Simulation summary

BaCu2Se2 [P-3m1], (11-20) surface, 6.3 Å film
functional: HSE06
computed band gap: 1.94 eV
expt.: bulk BaCu2Se2 (Pnma): band gap 1.63 eV (diffuse reflectance)

monoclinic Mg₆ZnHg₃S₂Te₈ [Cm, No. 8]
functional: PBEsol
average distance between Zn and its 4 nearest neighbours: 2.549 angstrom
average distance between Hg and its 4 nearest neighbours: 2.772 angstrom

CrB-type nickel monoboride, Al(Ni), 1 in 12
functional: HSE06
mean density of states in a window of roughly ±0.4 eV centred on EF: 0.243 states/eV per atom

orthorhombic Ti₃AlO (titanium aluminum oxide) [Cmcm, No. 63], (110) surface, 8.7 Å film
functional: r²SCAN+D3(BJ)
workfunction: 3.54 eV

Ca2LaYGa4Si3Ge [Cm]
functional: r²SCAN+SOC
remark: doubtful: it includes the strain energy of another functional's geometry
E_f: -0.63 eV atom⁻¹

monoclinic Ga₂AlN₃ (gallium aluminum nitride) [Pm, No. 6], Hg(Al) (site 2 of 2), 1 in 8
functional: r2SCAN
energy of substitution: 7.38 eV

beta-InSe [P63/mmc], Ir substituting for In, 1 in 16
functional: vdW-DF2
computed E_LUMO − E_HOMO: 0.000 eV

monoclinic Sb₂AsSe₂ [C2/m, No. 12], two-dimensional crystal, 2 layers
functional: r2SCAN
valence band maximum below the vacuum level: 4.46 eV

Zr3O2 [R-3c], (10-11) surface, 6.9 Å film
functional: PBEsol
workfunction: 2.96 eV

trigonal Pt₂S₂SeTe [P3m1, No. 156]
functional: HSEsol
mean density of states in a window of roughly ±0.4 eV centred on EF: 0.145 states/eV per atom

tetragonal Ta-W compound Ta₃W₂ [I4/mmm, No. 139], neutral Hᵢ, 25-atom cell
functional: PBEsol
mean density of states in a window of roughly ±0.4 eV centred on EF: 0.808 states/eV per atom

(10-10)-oriented hexagonal Au-Ag compound Au₂Ag₇ surface [P-62m, No. 189], 6.9 Å film
functional: r2SCAN
average nearest-neighbor distance: 2.805 angstrom
distance between the top and bottom atomic planes of the slab: 4.769 angstrom
minimum interatomic distance: 2.781 angstrom

monoclinic Ca₂FeN₂ (calcium iron nitride) [C2/m, No. 12], P(N) (next to 2 Fe), 1 in 12
functional: r2SCAN
remark: not the ground state; doubtful: the run may have ended in a false, metastable or unconverged electronic or spin state
energy of substitution: 0.55 eV

MnMoP2 [P63/mmc], (11-20) surface, 6.4 Å film
functional: MACE-MPA-0 (machine-learned potential)
E_surf: 1.86 J/m^2

(11-20)-oriented hexagonal Co-Pt-Ni compound Co₄PtNi surface [P6/mmm, No. 191], 4.0 Å film
functional: HSE06
remark: doubtful: the cells may be in different spin or electronic states, so their differences needn't come from the stated change
net magnetization: 1.62 μB per atom

trigonal Ca₃Ni₂Zn₂Sb₄ (calcium nickel zinc antimonide) [P-3m1, No. 164], Hg(Zn), 1 in 6
functional: optPBE-vdW
remark: doubtful: it includes the strain energy of another functional's geometry
energy of substitution: 0.70 eV

(100)-oriented orthorhombic Sr-Au-Ga-Sn compound SrAuGa₂Sn surface [Imm2, No. 44], 8.7 Å film
functional: LDA
remark: doubtful
mean density of states in a window of roughly ±0.2 eV centred on EF: 0.529 states/eV per atom

rhombohedral Mg₂VIn₃S₈ (magnesium vanadium indium sulfide) [R-3m, No. 166], neutral Mg(In), 28-atom cell, from the pure elements
functional: SevenNet-0 (machine-learned potential)
defect formation enthalpy ΔHf: -1.36 eV

YHfP2 [R-3m], (11-20) surface, 7.6 Å film
functional: PBEsol
E_surf: 1.67 J/m^2

(101)-oriented tetragonal V-Ir-Pt compound V₅Ir₄Pt surface [P4/mmm, No. 123], 10.7 Å film
functional: r2SCAN
remark: doubtful: the cells may differ in a second way, such as a distortion that only some of them made, so their differences needn't come from the stated change
E_surf: 2.83 J/m^2

tetragonal RbNaO (rubidium sodium oxide) [P4/nmm, No. 129], (100) surface, 4.0 Å film
functional: HSE06
E_surf: 0.15 J/m^2

orthorhombic Ti₃WSi₈ (titanium tungsten silicide) [C222, No. 21], Al(Si) (next to 9 Si, 4 Ti and 1 W), 1 in 16
functional: HSE06
mean density of states in a window of roughly ±0.4 eV centred on EF: 0.234 states/eV per atom

monoclinic ordered GaTe₀.₅S₀.₅ [C2/m, No. 12], two-dimensional crystal, 2 layers
functional: GLLB-SC
orientationally averaged effective hole mass (harmonic average): 2.491 m_0

(010)-oriented orthorhombic HfSn₂GeO₈ surface [Cmmm, No. 65], 10.0 Å film
functional: HISS+SOC
valence band maximum below the vacuum level: 9.08 eV

hexagonal Ba-Pd-Ga compound BaPdGa [P6₃/mmc, No. 194], Sr(Ba), 12.5% Sr
functional: PBEsol
mean density of states in a window of roughly ±0.4 eV centred on EF: 0.741 states/eV per atom

orthorhombic Ca₂SnTe₃ (calcium tin telluride) [Immm, No. 71], (010) surface, 9.5 Å film
functional: PBEsol
computed band gap: 1.10 eV

orthorhombic Hf₄Nb₂TiC₇ (hafnium niobium titanium carbide) [Imm2, No. 44], neutral V(C) (site 6 of 7), 28-atom cell, from the pure elements
functional: r²SCAN+SOC
remark: doubtful: it includes the strain energy of another functional's geometry
defect formation enthalpy ΔHf: 0.85 eV

La₃GeN, (100) thin film, about 10 Å thick (on the ordered crystal's own axes)
functional: PBEsol+SOC
workfunction: 2.07 eV

monoclinic BaPdSb₂ (barium palladium antimonide) [P2₁/m, No. 11], neutral V(Ba), 32-atom cell, from the pure elements
functional: r2SCAN
defect formation enthalpy ΔHf: 3.93 eV

VMo2TaS8 [Pmm2], W substituting for Mo (site 2 of 2), 1 in 4
functional: rVV10
mean density of states in a window of roughly ±0.4 eV centred on EF: 0.540 states/eV per atom

CrCo2Ge [Fm-3m]
functional: SCAN+rVV10
mean density of states in a window of roughly ±0.4 eV centred on EF: 0.449 states/eV per atom
DOS spin polarization near EF: 86.35 %
maximum atom-resolved spin moment: 2.206 μB

orthorhombic Ba-Cu-Al compound BaCu₂Al₃ [Cmcm, No. 63], Zn(Cu), 1 in 8
functional: AM05
remark: doubtful: it includes the strain energy of another functional's geometry
energy of substitution: 0.28 eV